Simulation summary

As measured, Mg0.5Zn0.5O (alloy, P63mc) has a band gap of 4.5 eV (film). a (11-20)-oriented ordered Mg0.5Zn0.5O surface (R-3m) (slab thickness = 6.0 Å) was studied in HSE06@PBE, where its theoretical smallest direct gap equals 2.797 eV.

a (100)-oriented RhNiAs surface (P4/nmm) (slab thickness = 3.6 Å) was studied in SevenNet-l3i5 (machine-learned potential), where its surface energy equals 1.22 J/m2.

Within DFT (LDA), ordered Ta0.25Nb0.75N (P-6m2) is found to have a density of states within about 0.4 eV of the Fermi level of 0.201 states/eV per atom.

A neutral Li interstitial in WS3 (Imma) (32-atom cell, S-rich) was studied in PET-OMat-S (machine-learned potential), where its formation energy equals -1.92 eV.

a (010)-oriented Pd5PtGe3 surface (Amm2) (slab thickness = 17.3 Å) was studied in MACE-MPA-0 (machine-learned potential), where its surface energy equals 1.25 J/m2.

Zr2Sn2GeC3 (Cmm2) was studied in PET-MAD-S 1.6 (machine-learned potential), where its bulk modulus equals 110 GPa.

Within DFT (PBEsol), a (010)-oriented HfWO4 surface (Pmmm) (slab thickness = 3.4 Å) is found to have a surface energy of 1.27 J/m2.

Within DFT (r2SCAN), a Sn-for-Tl substitution (site 2 of 3) in Th3Tl5 (Cmcm) (site fraction 1/20) is found to have a density of states within about 0.4 eV of the Fermi level of 0.567 states/eV per atom.

Experiment gives bulk In (I4/mmm) a band gap of 0 eV (a metal, no gap). The (110) surface of In (Im-3m) (13.4 Å film) was studied in DFT (LDA), where its theoretical band gap equals 0.00 eV.

Al2CS (R3m) was studied in PET-MAD-S 1.6+D3(BJ) (machine-learned potential), where its shear modulus (Hill average) equals 68.14 GPa, its Young's modulus (Hill average) equals 167.0 GPa, its elastic constant C11 equals 231.3 GPa, its elastic constant C12 equals 57.08 GPa, its elastic constant C13 equals 33.73 GPa and its elastic constant C33 equals 204.5 GPa.

Within MACE-MPA-0 (machine-learned potential), InAlSO2 (P1) is found to have a volume of 16.6 Å³/atom.

Ga2SbBi (I-42d) was studied in DFT (PBE), where its lattice constant a equals 6.324 Å, its lattice constant c equals 12.64 Å, its density equals 6.179 g/cm³, its mean distance to the nearest neighbour equals 2.720 Å and its shortest distance between two atoms equals 2.701 Å.

A sheet of Al4TeSeS2 was studied in DFT (PBEsol) (remark: doubtful), where its electron affinity equals 3.98 eV.

a (010)-oriented Ge2BiSbTe5 surface (Cm) (slab thickness = 6.2 Å) was studied in HSE06@PBE (remark: doubtful: differences from other cells or methods may come from unequal k-meshes, smearings or other settings), where its electron affinity equals 3.69 eV.

Experimentally, Nb2O5 (phase not stated) has an electron affinity of 4.25 eV (from conduction band minimum versus vacuum). Within DFT (PBE), a free-standing 2D crystal of Nb2O5 (P21/m) (2L) is found to have an electron affinity of 6.55 eV.

CoAl4 (R-3m) was studied in DFT (PBE), where its lattice constant a equals 2.809 Å and its lattice constant c equals 32.53 Å.

A neutral Sb vacancy (next to 3 Ga and 1 In) in In2GaSb3 (P3m1) (24-atom cell) was studied in DFT (r2SCAN), where its mean outward shift of the defect site's first shell of neighbours equals -0.124 Å and its largest shift of a host atom equals 0.940 Å.

Within LAK, Ta5NbN3 (Cm) is found to have a density of states within about 0.4 eV of the Fermi level of 0.333 states/eV per atom.

Within DFT (PBE), an O-for-N substitution (site 1 of 2) in Ta3CN2 (Cm) (site fraction 1/12) (remark: doubtful: it includes the strain energy of another functional's geometry) is found to have a substitution energy of -1.57 eV.

Within BLYP, the (111) surface of Cu (Fm-3m) (10.3 Å film) is found to have a density of states within about 0.2 eV of the Fermi level of 0.308 states/eV per atom.

Experimentally, bulk HgTe (F-43m) has a band gap of 0.0 eV (300 K). Within hybrid DFT (HSE06), a (110)-oriented HgTe surface (F-43m) (slab thickness = 11.5 Å) is found to have a theoretical smallest direct gap of 0.963 eV.

Within DFT (LDA), a (110)-oriented B2 CoAl surface (slab thickness = 6.0 Å) (remark: doubtful: it includes the strain energy of another functional's geometry) is found to have a surface energy of 2.58 J/m2.

ordered Mg0.75Cd0.25 (P63/mmc) was studied in CHGNet 0.3.0 (machine-learned potential), where its volume equals 22.0 Å³/atom.

Within r2SCAN+D3(BJ), a free-standing 2D crystal of ordered GaSe0.5S0.5 (P63mc) (2L) is found to have a cleavage energy of 0.27 J/m2.

Within DFT (LDA), a (11-20)-oriented NiAs-type CrTe surface (slab thickness = 10.1 Å) is found to have a work function of 4.44 eV.

KNa5Sb2 (P3m1) was studied in rev-vdW-DF2 (remark: doubtful: it includes the strain energy of another functional's geometry), where its energy of mixing from Na3Sb and K3Sb in the P63/mmc structure equals 5.074 meV/atom.

Within DFT (LDA), a neutral Te vacancy (site 1 of 3) in Zn2SeTe (Pm) (24-atom cell, from the pure elements) (remark: doubtful: it includes the strain energy of another functional's geometry) is found to have a formation energy of 3.62 eV.

a (001)-oriented orthorhombic CaCl2 surface (Pnnm) (slab thickness = 4.1 Å) was studied in DFT (r2SCAN), where its ionization energy equals 8.33 eV.

A neutral missing N atom (next to 2 Nb and 4 Ti) in TiNbCN (I-4m2) (32-atom cell, μi = μi(pure element)) was studied in SCAN (remark: doubtful: it includes the strain energy of another functional's geometry), where its formation energy equals 2.42 eV.

Nb8C3N3 (C222) was studied in DFT (PBEsol) (remark: doubtful: it includes the strain energy of another functional's geometry), where its formation energy equals -0.89 eV/atom.

Within hybrid DFT (HSE06), a (10-10)-oriented Sn3SeTe2 surface (P-3m1) (slab thickness = 15.1 Å) is found to have an electron affinity of 4.06 eV.

Within HSE06@PBE, a (010)-oriented M'-type YTaO4 surface (slab thickness = 5.4 Å) is found to have an ionization energy of 8.90 eV.